Simulation summary

Fr2ThI6 (P-3m1), (10-10) surface, 21.8 Å film | DFT-HSE06 | calculated lowest direct bandgap 4.166 eV
Ag2HgSnS3Te (Cm), (010) surface, 4.1 Å film | DFT-r2SCAN | calculated lowest direct bandgap 1.316 eV
Ga2AlP2Sb(010) surface (Cm), slab thickness = 6.0 Å | N12-SX | calculated lowest direct bandgap 0.997 eV
InGa2As2Sb (Cm) | DFT-r2SCAN | calculated lowest direct bandgap 0.271 eV
MgCd2HgTe4 (R3m) | DFT-HSE06 | calculated lowest direct bandgap 1.079 eV
Hf3Ti2Se10 (C2/m), sheet, 2 layers | r²SCAN+D3(BJ)-ATM | calculated lowest direct bandgap 0.209 eV
ScCuOS (P4/nmm) | OFR2 | calculated lowest direct bandgap 1.565 eV
In2Ga2S3Se (Cm), ultrathin sheet, 2 layers thick | HSE06@PBE | calculated lowest direct bandgap 2.321 eV
stibnite (antimony trisulfide), ultrathin sheet, 1-layer | HSE06@PBE | calculated lowest direct bandgap 2.135 eV; vs observed: bulk Sb2S3 (Pnma): smallest direct gap = 1.72 eV (single crystal, direct, optical absorption)
KCuTe(11-20) surface (P-6m2), slab thickness = 6.6 Å | DFT-r2SCAN | calculated lowest direct bandgap 2.003 eV
hexagonal LaBr3 (P63/m), (0001) surface, 15.6 Å film | sX-LDA | calculated lowest direct bandgap 4.265 eV; vs observed: bulk LaBr3 (P63/m): band gap = 5.9 eV
MgCdSSe (Pm), (010) surface, 14.6 Å film | DFT-PBEsol | calculated lowest direct bandgap 2.000 eV
lanthanum vanadate (I41/a) | DFT (LDA) | calculated lowest direct bandgap 3.253 eV
BeZn2Se2Te(11-20) surface (P3m1), slab thickness = 4.0 Å | HSE12s | calculated lowest direct bandgap 3.676 eV
MgLaNO (Pca21), (100) surface, 5.7 Å film | HISS | calculated lowest direct bandgap 2.768 eV
Sr2BiI(11-20) surface (R-3m), slab thickness = 9.7 Å | DFT-HSE06 | calculated lowest direct bandgap 1.277 eV
indium phosphide, (100)-oriented film, t ≈ 14 Å, outermost P atoms replaced with Sb | DFT (LDA) (remark: doubtful: the gap is so narrow that the bands may be crossed or inverted) | calculated lowest direct bandgap 0.108 eV
ordered Hg0.2Zn0.8Te(100) surface (Imm2), slab thickness = 8.7 Å | DFT (LDA) | calculated lowest direct bandgap 1.636 eV
lutetium scandate (P63/mmc) | DFT-HSE06 | calculated lowest direct bandgap 4.827 eV
IrPTe (Pca21), (010) surface, 12.1 Å film | DFT-r2SCAN | calculated lowest direct bandgap 0.942 eV
Cd3S2Se(010) surface (Cc), slab thickness = 3.6 Å | DFT-HSE06 | calculated lowest direct bandgap 2.866 eV
LiCNS (Pnma) | DFT-PBEsol | calculated lowest direct bandgap 3.728 eV
BaInTaO5, (110)-oriented film, ≈11-Å-thick layer with the outermost Ba substituted by Pb, indices in the ordered crystal's lattice basis | DFT-HSE06 | calculated lowest direct bandgap 4.199 eV
ordered Cs0.2Rb0.8F(010) surface (C2/m), slab thickness = 6.0 Å | DFT-PBEsol | calculated lowest direct bandgap 4.101 eV